{"compound": "monoclinic K2Cd2OSe2", "space_group": "C2/m, No. 12", "system": "under biaxial strain of -3% in the (010) plane", "method": "evGW@r²SCAN", "calculated direct gap Eg,dir [eV]": 2.918}
{"compound": "monoclinic NaICl2", "space_group": "C2/c, No. 15", "system": "biaxially strained by +2% in the (001) plane, cell otherwise fixed", "method": "hybrid DFT (HSE06)", "calculated direct gap Eg,dir [eV]": 2.727, "energy relative to the unstrained structure [meV/atom]": 2.091, "mean in-plane normal stress in the tension-positive convention [GPa]": 0.492}
{"compound": "cubic CaCd3O4", "space_group": "Pm-3m, No. 221", "method": "r²SCAN+SOC", "calculated direct gap Eg,dir [eV]": 1.502}
{"compound": "monoclinic K2YBiS4", "space_group": "P2/m, No. 10", "system": "under uniaxial strain of +1.5% in the [100] direction", "method": "HISS+SOC", "calculated direct gap Eg,dir [eV]": 2.615, "energy relative to the unstrained structure [meV/atom]": 1.462, "uniaxial tensile stress (negative in compression) [GPa]": 1.191}
{"compound": "SrC2-I", "system": "biaxially strained by +2.4% in the (110) plane, cell otherwise fixed", "method": "hybrid DFT (HSE06)", "calculated direct gap Eg,dir [eV]": 3.814, "energy relative to the unstrained structure [meV/atom]": 9.500, "mean in-plane normal stress in the tension-positive convention [GPa]": 3.154}
{"compound": "rhombohedral LaIrH6", "space_group": "R-3m, No. 166", "system": "under biaxial strain of +1.2% in the (11-20) plane", "method": "HISS", "calculated direct gap Eg,dir [eV]": 4.632}
{"compound": "rhombohedral Pb3SnTe4", "space_group": "R-3m, No. 166", "method": "DFT (LDA)", "calculated direct gap Eg,dir [eV]": 0.519}
{"compound": "cubic BaSrAgBi", "space_group": "F-43m, No. 216", "system": "P = 2 GPa", "method": "WC", "remark": "doubtful: the gap is so narrow that the bands may be crossed or inverted", "calculated direct gap Eg,dir [eV]": 0.496}
{"compound": "orthorhombic BaClBr", "space_group": "Pnma, No. 62", "method": "hybrid DFT (HSE06)", "calculated direct gap Eg,dir [eV]": 6.220}
{"compound": "CdI2-type SnSe2", "system": "P = 2 GPa", "method": "DD-r²SCANH", "calculated direct gap Eg,dir [eV]": 1.885, "measured": "SnSe2 (CdI2 type (C6), P-3m1) at ambient pressure: smallest direct gap = 1.62 eV (direct transition, optical absorption)"}
{"compound": "monoclinic Ga2ZnSnN4", "space_group": "Pm, No. 6", "method": "HSEsol", "calculated direct gap Eg,dir [eV]": 1.448}
{"compound": "tetragonal KRbH2F4", "space_group": "I422, No. 97", "method": "OFR2", "calculated direct gap Eg,dir [eV]": 7.079}
{"compound": "orthorhombic Mg2ZnSSe2", "space_group": "Imm2, No. 44", "method": "HISS+SOC", "calculated direct gap Eg,dir [eV]": 3.701}
{"compound": "c-Zr3N4", "space_group": "I-43d, No. 220", "system": "under biaxial strain of -0.5% in the (110) plane", "method": "hybrid DFT (HSE06)", "calculated direct gap Eg,dir [eV]": 1.536, "energy relative to the unstrained structure [meV/atom]": 0.698, "mean in-plane normal stress in the tension-positive convention [GPa]": -2.118, "measured": "unstrained Zr3N4 (cubic Th3P4 type, I-43d): band gap = 1.6 eV (direct; spectroscopy combined with theory, soft X-ray spectroscopy)"}
{"compound": "orthorhombic perovskite LaGaO3", "system": "shear strain of +3.6% between the [100] and [010] directions", "method": "BEEF-vdW", "calculated direct gap Eg,dir [eV]": 3.290, "measured": "unstrained LaGaO3 (Pnma): band gap = 4.4 eV"}
{"compound": "tetragonal ordered ZnS0.25Se0.75", "space_group": "I-42m, No. 121", "system": "under uniaxial strain of +2% in the [001] direction", "method": "hybrid DFT (HSE06)", "calculated direct gap Eg,dir [eV]": 2.555}